Computed values

ordered Ga0.8Al0.2As (space group Cm), neutral As vacancy (site 2 of 5), 30-atom simulation cell, with respect to the elemental phases by MACE-MPA-0 (machine-learned potential) → energy of formation 2.81 eV
Sc-Al-Ga compound ScAlGa (space group Imma) by PET-OMAD-S (machine-learned potential) → compression modulus 85 GPa
AgP2 (space group P21/c), (001) surface, 7.1 Å film by DFT (PBEsol) → mean nearest-neighbour distance 2.244 Å, z_max − z_min of the slab's atomic positions 5.971 Å, minimum distance between any two atoms 2.104 Å
PbGeO4 (space group Pmn21), neutral Ge-on-Pb antisite, 24-atom simulation cell, with respect to the elemental phases by DFT (PBE) (remark: doubtful: it includes the strain energy of another functional's geometry) → energy of formation -3.49 eV
Nb2WMoS8 (space group Cm), sheet, 1 layer by PBE+D3(BJ) → cleavage energy 0.59 J m-2
vacancy-ordered double perovskite Rb2WCl6 (space group Fm-3m), neutral W vacancy, periodic cell with 36 atoms by r2SCAN meta-GGA (remark: doubtful) → density of states within about 0.4 eV of the Fermi energy 0.459 states/eV per atom
HfSnZrTiS8 (space group P2/m) by MACE-MPA-0 (machine-learned potential) (remark: doubtful: it includes the strain energy of another functional's geometry) → alloy formation enthalpy from the P2/m parent compounds Hf2ZrTiS8 and Sn2ZrTiS8 -5.044 meV per atom
Au2Cu2InSn (space group I4mm), (100) surface, 4.0 Å film by DFT (PBEsol) → calculated E_g 0.00 eV
ordered PbTe0.5S0.5 (space group P4/mmm), neutral Te-on-S antisite, periodic cell with 32 atoms by DFT (PBE) → calculated E_LUMO − E_HOMO 0.000 eV
chromium silicide (Cr3Si) (space group Pm-3n) by SCAN (remark: doubtful: it includes the strain energy of another functional's geometry) → E_form -0.12 eV/atom [measured: formation enthalpy = -30 kcal/mol (298 K)]
sodium silver oxide (NaAgO) (space group I4/mmm) by DFT (PBEsol) → a-axis lattice constant 9.360 Å, c lattice constant 4.638 Å, ρ 4.801 g/cm³, mean nearest-neighbour distance 2.141 Å, minimum distance between any two atoms 2.044 Å [measured: a = 9.52, c = 4.617 Å (diffraction)]
ordered In0.75Ga0.25Sb (space group P-43m) by PET-OMAD-S (machine-learned potential) → mean atomic volume 33.0 Å³ per atom
cobalt boride (CoB) (space group Pnma), (100) facet, t_film = 7.6 Å by DFT (PBE) → WF 4.35 eV
strontium calcium fluoride (SrCa2F6) (space group I4/mmm), (100) facet, t_film = 5.9 Å by DFT (PBEsol) → electron affinity χ 1.01 eV
HfW3O8 (space group P1) by SevenNet-0 (machine-learned potential) (remark: doubtful: it relaxed to a cell whose proportions differ from the given one's by over 8%) → compression modulus 170 GPa
ordered CdIn0.5Ga1.5O4 (space group R-3m) by SevenNet-l3i5 (machine-learned potential) → mean atomic volume 12.5 Å³ per atom
ε-Ti2N(001), t_film = 4.6 Å by r2SCAN meta-GGA (remark: doubtful: it includes the strain energy of another functional's geometry) → surface energy σ 2.81 J m-2
Mn-Zn compound MnZn3 (space group P63/mmc), (0001) facet, t_film = 8.7 Å by DFT (PBE) → mean nearest-neighbour distance 2.672 Å, z_max − z_min of the slab's atomic positions 6.747 Å, minimum distance between any two atoms 2.656 Å
gallium telluride (Ga2Te5) (space group I4/m), neutral H interstitial, supercell size: 28 atoms, chemical potential limit: Te-rich by SevenNet-0 (machine-learned potential) → energy of formation 0.63 eV
cobalt iron oxide (CoFe2O4) (space group Fd-3m), Cr at the Co position, 25% Cr doping by DFT (PBEsol) (remark: doubtful: the run may have ended in a false, metastable or unconverged electronic or spin state) → average nearest-neighbor distance at the 4-coordinate dopant site 1.856 Å, relative variation of the volume per atom 0.198 %
ordered HgSe0.4Te0.6(100) (space group C2), t_film = 10.3 Å by revPBE (remark: doubtful: it includes the strain energy of another functional's geometry) → surface energy σ 0.18 J m-2
scandium aluminum nitride (Sc5AlN6) (space group C2/m), (100) facet, t_film = 6.6 Å by r2SCAN meta-GGA → electron affinity χ 2.51 eV
ordered HfSSe0.5Te0.5 (space group Pm) by r²SCAN+D3(BJ) → E_form -1.57 eV/atom
lanthanum telluride (LaTe2) (space group Pma2) by MACE-MPA-0 (machine-learned potential) (remark: doubtful) → mean atomic volume 32.1 Å³ per atom [measured: LaTe2 (P4/nmm): volume = 31.74 Å³/atom (diffraction)]
ordered Mg0.5Zn0.5La2O4 (space group Cmmm) by DFT (PBEsol) → E_form -3.03 eV/atom
CaGeSi(11-20) (space group R3m), t_film = 3.9 Å by r2SCAN meta-GGA (remark: doubtful) → electron affinity χ 2.85 eV
rhodium silicide (Rh3Si2) (space group P-3m1) by MACE-MPA-0 (machine-learned potential) → mean atomic volume 14.1 Å³ per atom
ordered Ga0.4Al0.6P0.4As0.6(010) (space group Cm), t_film = 5.9 Å by PBE+D3 → calculated E_g 0.33 eV
Sn2GeSe6 (space group P-31m), 2D form, 1L by PBE+D3(BJ) → electron affinity χ 5.34 eV
Ti-Au compound TiAu2 (space group I4/mmm), (001) facet, t_film = 16.9 Å by WC → calculated E_g 0.00 eV
tungsten nitride (WN) (space group P63/mmc), In at the W position (site 2 of 2), 1/16 substitution by SevenNet-0 (machine-learned potential) → ΔE_sub 1.76 eV
ordered AlP0.25As0.75(010) (space group Cm), t_film = 6.0 Å by PBE0@PBE → calculated smallest direct gap 2.549 eV